formula, symmetry, case, theory, remark, result, experiment
Li8PtO6, R-3, "Mn substituting for Li (12-fold site), 12.5% Mn", LDA, -, calculated largest energy gap near the Fermi level 1.172 eV; calculated E_gap (HOMO-LUMO) 1.172 eV, -
Cu₅LaBa₂S₆, C2/m, -, HSE06, -, calculated largest energy gap near the Fermi level 1.806 eV; calculated E_gap (HOMO-LUMO) 1.806 eV, -
ordered LiIn₀.₅Ga₀.₅S₂, I4̄, "Ge substituting for Ga (GeGa), 1 in 4", PBEsol, -, calculated largest energy gap near the Fermi level 1.738 eV; calculated E_gap (HOMO-LUMO) 0.000 eV, -
Al₇As₄Sb₃, Imm2, "neutral Sb antisite on the As site (SbAs) (site 1 of 2), 70-atom cell", LDA, -, calculated largest energy gap near the Fermi level 0.841 eV; calculated E_gap (HOMO-LUMO) 0.841 eV, "Al7As4Sb3 (alloy, F-43m): band gap 1.64 eV (film, photocurrent spectrum)"
K2Na2ThO4, C2/m, "Ca substituting for K, 1 in 6", HSE06, -, calculated largest energy gap near the Fermi level 2.295 eV; calculated E_gap (HOMO-LUMO) 0.336 eV; net spin magnetic moment per cell 1 μB; largest atomic spin magnetic moment 0.024 μB, -
ZrSr₆O₈, Fm3̄m, -, WC, -, calculated largest energy gap near the Fermi level 3.785 eV; calculated E_gap (HOMO-LUMO) 3.785 eV, -
SrCaNI, P-6m2, "neutral I vacancy (next to 6 Sr), 32-atom cell", HSE06, -, calculated largest energy gap near the Fermi level 1.387 eV; calculated E_gap (HOMO-LUMO) 0.000 eV, -
LaVO4, P21/c, "S substituting for O (site 2 of 4), 1 in 16", DD-RSH-CAM, -, calculated largest energy gap near the Fermi level 5.395 eV; calculated E_gap (HOMO-LUMO) 5.395 eV, "undoped LaVO4 (monoclinic monazite, P21/c): band gap 3.5 eV (powder)"
Zn6S4SeTe, Cm, "neutral S vacancy (site 3 of 4), 36-atom cell", B3LYP, -, calculated largest energy gap near the Fermi level 2.183 eV; calculated E_gap (HOMO-LUMO) 2.183 eV, -
Cd3ZnSeTe3, Pmm2, "S substituting for Te (next to 3 Cd and 1 Zn), 1 in 12", HSE06, -, calculated largest energy gap near the Fermi level 1.495 eV; calculated E_gap (HOMO-LUMO) 1.495 eV, -
wurtzite CdS, P6₃mc, "Ti substituting for Cd (TiCd), 12.5% Ti", CAM-B3LYP, doubtful, calculated largest energy gap near the Fermi level 3.461 eV, "undoped CdS (greenockite, P63mc): band gap 2.4 eV"
Lu₃YLa₂O₉, P3m1, -, DD-PBE0, -, calculated largest energy gap near the Fermi level 5.997 eV; calculated E_gap (HOMO-LUMO) 5.997 eV, -
AgNCO, R3m, "neutral H interstitial, 32-atom cell", HSE06, doubtful, calculated largest energy gap near the Fermi level 1.813 eV, -
NbAlMg₄O₈, F4̄3m, "neutral Mg vacancy (VMg), 56-atom cell", HSE06, -, calculated largest energy gap near the Fermi level 3.922 eV; calculated E_gap (HOMO-LUMO) 0.621 eV; net spin magnetic moment per cell 2 μB; largest atomic spin magnetic moment 0.495 μB, -
WO₃, Pbcm, "S substituting for O (SO) (site 1 of 3), 1 in 24", r2SCANh, -, calculated largest energy gap near the Fermi level 1.708 eV; calculated E_gap (HOMO-LUMO) 1.708 eV, "undoped WO3 (phase not stated): band gap 2.8 eV (indirect, approximate)"
VCu₂AgSe₄, P4̄2m, "neutral Ag vacancy (Vac_{Ag}), 32-atom cell", PBEsol+U, -, calculated largest energy gap near the Fermi level 1.186 eV; calculated E_gap (HOMO-LUMO) 0.000 eV, -
HfTi2GeO8, Pm, "neutral O vacancy (site 7 of 8), 24-atom cell", PBEsol, -, calculated largest energy gap near the Fermi level 2.809 eV; calculated E_gap (HOMO-LUMO) 0.289 eV, -
anticotunnite Li₂O, -, -, vdW-DF-cx, -, calculated largest energy gap near the Fermi level 5.245 eV; calculated E_gap (HOMO-LUMO) 5.245 eV, Li2O (Fm-3m): optical gap 6.6 eV (optical absorption)
3R-AlCuO₂, -, "Ag substituting for Cu (AgCu), 1 in 16", B1WC, -, calculated largest energy gap near the Fermi level 3.315 eV; calculated E_gap (HOMO-LUMO) 3.315 eV, -
PbNiSr₃O₆, R3̄c, "S substituting for O (SO), 1 in 24", HSEsol, -, calculated largest energy gap near the Fermi level 1.884 eV; calculated E_gap (HOMO-LUMO) 1.884 eV; net spin magnetic moment per cell 8 μB; largest atomic spin magnetic moment 1.695 μB, -
MgZrF6, Fm-3m, -, PBEsol+SOC, -, calculated largest energy gap near the Fermi level 6.812 eV; calculated E_gap (HOMO-LUMO) 6.812 eV, -
BiZn₂SbO₆, R3̄, -, HSE06, -, calculated largest energy gap near the Fermi level 3.466 eV; calculated E_gap (HOMO-LUMO) 3.466 eV, -
Cd7HgS7Se, R3m, "neutral S interstitial, 48-atom cell", LC-ωPBE, -, calculated largest energy gap near the Fermi level 5.927 eV; calculated E_gap (HOMO-LUMO) 5.927 eV, -
ordered CsCuS₀.₅Se₀.₅, Amm2, "neutral S vacancy (VS), 36-atom cell", DD-RSH-CAM, -, calculated largest energy gap near the Fermi level 2.762 eV; calculated E_gap (HOMO-LUMO) 2.762 eV, -